DFT results

[DFT-HSE06] barium gallate (BaGa2O4) (P21/c): calculated least direct gap = 5.03 eV
[DFT-HSE06] lanthanum bismuth oxide (LaBiO3) (R3c): calculated least direct gap = 4.50 eV, calculated band gap with spin-orbit coupling = 3.91 eV
[DFT-HSE06] potassium zinc arsenide (KZnAs) (P63/mmc): calculated least direct gap = 1.16 eV, calculated band gap with spin-orbit coupling = 1.06 eV
[DFT-HSE06] indium tin telluride (In2SnTe) (P-4m2): calculated least direct gap = 0.14 eV, calculated band gap with spin-orbit coupling = 0.00 eV
[DFT-HSE06] barium strontium oxide (BaSr2O3) (P-3m1): calculated least direct gap = 4.15 eV
[DFT-HSE06] CaMg2F6 (C2/m): calculated least direct gap = 9.37 eV
[DFT-HSE06] BaCuScTe3 (Cmcm): calculated least direct gap = 1.27 eV, calculated band gap with spin-orbit coupling = 0.65 eV
[DFT-HSE06] gamma-potassium carbonate: calculated least direct gap = 5.98 eV
[DFT-HSE06] As1 Ba2 Mg1 P1 (Cmc21): calculated least direct gap = 1.56 eV
[DFT-HSE06] As1 O3 Sc1 (R3m): calculated least direct gap = 5.78 eV
[DFT-HSE06] samarium indium oxide (SmInO3) (Pnma) (remark: 4f levels left out): calculated least direct gap = 4.27 eV, calculated band gap with spin-orbit coupling = 4.27 eV [measured: band gap = 4.12 eV (orthorhombic perovskite, ceramic, diffuse reflectance spectroscopy)]
[DFT-HSE06] BaIn2Te2Se2 (Cccm): calculated least direct gap = 2.44 eV, calculated band gap with spin-orbit coupling = 2.16 eV
[DFT-HSE06] BaGe(AsO4)2 (C2/m): calculated least direct gap = 5.17 eV
[HSE06+D3] Bi2 S4 Si1 (R-3m): calculated least direct gap = 0.87 eV, calculated band gap with spin-orbit coupling = 0.31 eV, density = 6.07 g/cm³, energy above competing phases = 298 meV/atom
[DFT-HSE06] lutetium indium oxide (LuInO3) (P63cm): calculated least direct gap = 3.56 eV
[DFT-HSE06] Ba6SnNb4O18 (R-3m): calculated least direct gap = 4.88 eV, calculated band gap with spin-orbit coupling = 4.87 eV, density = 6.44 g/cm³, energy above competing phases = -5 meV/atom
[DFT-HSE06] tungsten molybdenum selenide (W3MoSe8) (P-6m2): calculated least direct gap = 1.64 eV
[DFT-HSE06] CsCu3O2 (P-3m1): calculated least direct gap = 3.00 eV, calculated band gap with spin-orbit coupling = 2.70 eV
[DFT-HSE06] HgInSbTe (R3m): calculated least direct gap = 0.20 eV, calculated band gap with spin-orbit coupling = 0.00 eV
[PBE0] orthorhombic perovskite gadolinium orthogallate: calculated least direct gap = 6.45 eV, density = 8.14 g/cm³, energy above competing phases = 39 meV/atom
[r2SCANh] BaNb2O6 (Pmma): calculated least direct gap = 3.37 eV, density = 5.58 g/cm³ [measured: BaNb2O6 (phase not stated): density = 5.44 g/cm³; BaNb2O6 (C2221): band gap = 3.84 eV (powder, diffuse reflectance)]
[DFT-r2SCAN] strontium magnesium uranium oxide (Sr2MgUO6) (P21/c): calculated least direct gap = 2.38 eV
[HSEsol] scheelite-type rubidium pertechnetate (I41/a): calculated least direct gap = 5.14 eV, calculated band gap with spin-orbit coupling = 5.14 eV, density = 3.72 g/cm³, energy above competing phases = -160 meV/atom
[DFT-HSE06] Ag2 Ge1 S2 Te1 (Imm2): calculated least direct gap = 0.97 eV, calculated band gap with spin-orbit coupling = 0.94 eV
[DFT-r2SCAN] cadmium orthoborate (Cd3(BO3)2) (Pnnm), NSP calculation: calculated least direct gap = 2.11 eV
[DFT-r2SCAN] Al4 C4 Si1 (Pnma): calculated least direct gap = 1.61 eV [measured: Al4 C4 Si1 (hexagonal wurtzite-type Al4 C4 Si1, P63mc): smallest direct gap = 3.2 eV (phase modulated spectroscopic ellipsometry)]
[DFT-HSE06] S1 Se2 Zn3 (Cc): calculated least direct gap = 2.68 eV, calculated band gap with spin-orbit coupling = 2.58 eV
[DFT-HSE06] Er1 F1 S1 (P4/nmm) (remark: 4f levels left out): calculated least direct gap = 2.21 eV, calculated band gap with spin-orbit coupling = 2.12 eV
[DFT-HSE06] B3 Ca4 Dy1 O10 (Cm) (remark: 4f levels left out): calculated least direct gap = 6.30 eV
[DFT-HSE06] SrLaFeSnO6 (Pc): calculated least direct gap = 3.82 eV, density = 6.49 g/cm³, energy above competing phases = 23 meV/atom
[DFT-HSE06] Mg2Ga2Se3S2 (P-3m1): calculated least direct gap = 1.59 eV
[DFT-HSE06] Ca3Ga3Ge2TaO14 (P321): calculated least direct gap = 5.53 eV, density = 4.98 g/cm³, energy above competing phases = 15 meV/atom